C16H16N2O2 (P-1): theory against experiment

Volume. Calculations give 8.76 Å³/atom with r2SCAN+rVV10. Measurements give 9.55 Å³/atom (293 K, diffraction).